Simulation summary

## Y2CoCu (Amm2)
r2SCAN results
absorptive part of the interband relative permittivity at 3 eV: 9.2
absorptive part of the interband relative permittivity at 5 eV: 6.0

## Cs2Sr(N3)4 (Cmcm)
r2SCAN results
theoretical direct gap E_g^dir: 4.38 eV

## monoclinic Sn2UK2S6 (C2/m)
r2SCAN+rVV10 results
average volume per atom: 28.2 Å³/atom

## rhombohedral Sn2SrP2 (R-3m)
r2SCAN+rVV10 results
G: 37.9 GPa
elastic modulus (E): 91.3 GPa
Poisson coefficient: 0.20
volumetric mass density: 4.99 g cm⁻³
bulk modulus: 49.7 GPa
universal anisotropy factor A_U: 1.5

## ScTaAl2 (Pmmm)
r2SCAN results
mean Sc spin magnetic moment including the spin polarization it induces: 0.37 μB

## Ba2BiZnO6 (Fm-3m)
r2SCAN results
Zn local moment: 0.09 μB
O local moment: 0.15 μB

## triclinic C8H8Cu3Na2O16 (P-1)
r2SCAN+rVV10 results
electron effective mass m_n* (density of states): 16 mₑ
CB effective density of states at 300 K: 1.6e+21 cm^-3
spacing of the two lowest conduction bands in the spin channel of the CBM: 0.00 eV
hole DOS mass m_dh: 15 mₑ
N_v at 300 K: 1.5e+21 cm^-3
splitting between the top valence band and the next same-spin band: 0.05 eV

## trigonal CsEuS2O8 (P-3)
r2SCAN results
energy above the convex hull: 0.0 meV/atom
cohesive energy of the solid: 4.73 eV atom⁻¹
volumetric mass density: 3.61 g cm⁻³

## Pd5CuZn4 (P4/mmm)
r2SCAN results
average volume per atom: 13.8 Å³/atom

## tetragonal In3AuCa (I4mm)
r2SCAN results
optical absorption per unit volume of a small spherical particle in water between 400 and 700 nm: 13 μm²/μm³
optical absorption per unit volume of a small spherical particle in water between 700 and 1350 nm: 4.6 μm²/μm³

## tetragonal lithium peroxide (Li2O2) (P42/mnm)
r2SCAN results
conduction-band effective mass: 1.30 mₑ

## monoclinic Mo3V4Ti4 (C2/m)
r2SCAN results
remark: metallic, and in good metals electrons carry most of the heat
B/G: 2.89
longitudinal wave velocity: 5.68 km/s
transverse speed of sound: 2.76 km/s
average sound velocity: 3.11 km/s
Debye temperature: 373 K
minimum lattice thermal conductivity κ_min: 1.0 W/(m K)

## monoclinic Cu7Ni5 (C2/m)
r2SCAN results
avg. Bader vol. (Ni): 11.0 Å^3
avg. Bader vol. (Cu): 10.9 Å^3

## orthorhombic Ag5PSe4Cl2 (Amm2)
r2SCAN results
b-axis hole effective mass: 0.63 mₑ
hole effective mass along the c axis: 0.94 mₑ
a-axis hole mass m_h,a: 6.2 mₑ

## LaRhGa2Al4 (P4/mmm)
r2SCAN results
formation energy from the elements: -0.73 eV atom⁻¹

## tetragonal Ni6MnGe (P4/mmm)
r2SCAN results
size of the Ge NMR quadrupolar coupling C_Q: 3.83 MHz
highest nuclear quadrupole resonance frequency of germanium: 0.638 MHz

## orthorhombic Ir5MnHf6 (Immm)
r2SCAN results
plasma frequency ω_p: 3.31 eV
rms band velocity at the Fermi level: 3.27 ×10⁵ m/s
electrical resistivity times electron MFP: 16.2 ×10⁻¹⁶ Ω m²
minimum unscreened plasma frequency: 3.19 eV
ħω_p (max): 3.51 eV
resistivity scaling figure of merit ρλ for the best axis: 14.8 ×10⁻¹⁶ Ω m²

## spinel zinc thiochromite
r2SCAN results
dE_g/dP: -38.7 meV/GPa
theoretical derivative of the band gap with respect to ln V: 3.73 eV
theoretical volume deformation potential of the minimum direct band gap: 3.51 eV
logarithmic derivative of the magnetic moment with respect to volume: 0.37
bulk modulus: 96.3 GPa
lab value: bulk modulus = 96 GPa (300 K, synchrotron powder XRD in a diamond anvil cell with helium)

## Ca8RhAg2 (C2/m)
r2SCAN results
G: 9.1 GPa
elastic modulus (E): 24.2 GPa
Poisson coefficient: 0.32
volumetric mass density: 2.86 g cm⁻³
bulk modulus: 22.4 GPa
universal anisotropy factor A_U: 1.7

## monoclinic Zn2Na2O3 (P21/c)
r2SCAN results
energy above the convex hull: 6 meV/atom
cohesive energy of the solid: 3.52 eV atom⁻¹
volumetric mass density: 4.20 g cm⁻³

## tetragonal Cu2BiKF8 (I422)
r2SCAN results
dE_g/dP: 7.3 meV/GPa
theoretical derivative of the band gap with respect to ln V: -0.46 eV
theoretical volume deformation potential of the minimum direct band gap: -0.46 eV
logarithmic derivative of the magnetic moment with respect to volume: 0.00
bulk modulus: 62.1 GPa

## hexagonal ordered MgW0.5Mo0.5N2 (P-6m2)
r2SCAN results
VB1–VB2 splitting: 0.76 eV

## rhombohedral VTi4S8 (R-3m)
HSE06 results
theoretical energy band gap: 0.00 eV

## Ag5Au2Zn12 (C2/m)
r2SCAN results
(ρλ)_max (worst transport axis): 18.0 ×10⁻¹⁶ Ω m²